DFT results

Crystal & Symmetry & System & Method & Remark & Result & expt. \\
\hline
FeNi4S8 & R-3m & - & r²SCAN & - & density of states within about 0.4 eV of the Fermi level 0.417 states/eV per atom; spin polarisation near the Fermi level 3.01 %; largest spin moment on one atom 3.329 μB & - \\
Au4Ag2Pd3Sb3 & P3m1 & on the lattice of Au4Cu2Pd3Sb3 & r²SCAN & - & density of states within about 0.4 eV of the Fermi level 0.445 states/eV per atom & - \\
Al₂Co & P-3m1, trigonal & AFM stacking of FM (0001) layers & LDA & - & density of states within about 0.4 eV of the Fermi level 0.665 states/eV per atom; largest spin moment on one atom 0.000 μB; energy relative to the ferromagnetic start 1.15 meV per Co atom & - \\
HfNbO₈Ti₂ & Cm, monoclinic & biaxially strained by +0.8% in the (100) plane & GGA-PBEsol & doubtful & density of states within about 0.4 eV of the Fermi level 0.286 states/eV per atom & - \\
MgO₈Ti₄ & R-3m, rhombohedral & +1.6% (0001) biaxial strain, out-of-plane dimension fixed & r²SCAN & - & density of states within about 0.4 eV of the Fermi level 0.331 states/eV per atom; energy relative to the unstrained cell 6.339 meV/atom; mean in-plane stress, positive in tension 5.914 GPa & - \\
Mn₃NSn & R-3m, rhombohedral & at 16 gigapascals & LDA & - & density of states within about 0.4 eV of the Fermi level 0.967 states/eV per atom; largest spin moment on one atom 0.890 μB & Mn3NSn (Pm-3m) at ambient pressure: ordered moment = 2.5 μB (powder, for Mn, 250 K, neutron diffraction) \\
Ge₄S₅Te₃ & Pm, monoclinic & - & LDA & - & density of states within about 0.4 eV of the Fermi level 0.347 states/eV per atom & - \\
TiWCN & Cm & - & LDA (VWN) & - & density of states within about 0.4 eV of the Fermi level 0.412 states/eV per atom & - \\
Ge₃Si₅Ti₈ & C2/m, monoclinic & biaxially strained by -2% in the (100) plane & GGA-PBE & doubtful: the average over energy may be far from the value at the Fermi level itself, and can even change the other way & density of states within about 0.4 eV of the Fermi level 0.561 states/eV per atom & - \\
Zr3Ti3CrN7 & Cm & - & GGA-PBE & - & density of states within about 0.4 eV of the Fermi level 0.406 states/eV per atom; spin polarisation near the Fermi level -1.56 %; largest spin moment on one atom 2.510 μB & - \\
LaO₆V₂Y & Pmn2₁, orthorhombic & sheared by +1.5% between the [001] and [100] axes & GGA-PBEsol & - & density of states within about 0.4 eV of the Fermi level 0.483 states/eV per atom; spin polarisation near the Fermi level 94.08 %; largest spin moment on one atom 1.748 μB; energy relative to the unstrained cell 0.590 meV/atom; shear stress 1.105 GPa & - \\
Al₂B₄N₅Sb & Amm2, orthorhombic & - & r2SCAN+rVV10 & - & density of states within about 0.4 eV of the Fermi level 0.141 states/eV per atom & - \\
WMoTa2S8 & P3m1 & at 2 GPa & PBE+D3(BJ) & - & density of states within about 0.4 eV of the Fermi level 0.316 states/eV per atom & - \\
Ge₃Ni₅ & C2/c, monoclinic & uniaxial strain ∥ [001]: -1% & GGA-PBEsol & - & density of states within about 0.4 eV of the Fermi level 0.525 states/eV per atom; energy relative to the unstrained cell 0.685 meV/atom; uniaxial stress, positive in tension -1.750 GPa & - \\
C₇Ta₃Ti₂V₂ & R-3m, rhombohedral & biaxially strained by +0.75% in the (11-20) plane & GGA-PBEsol & - & density of states within about 0.4 eV of the Fermi level 0.359 states/eV per atom; energy relative to the unstrained cell 2.269 meV/atom; mean in-plane stress, positive in tension 4.845 GPa & - \\
AgAu₂CuSn₂ & Cmcm, orthorhombic & biaxially strained by +1.2% in the (001) plane & r²SCAN & - & density of states within about 0.4 eV of the Fermi level 0.314 states/eV per atom; mean in-plane stress, positive in tension 1.400 GPa & - \\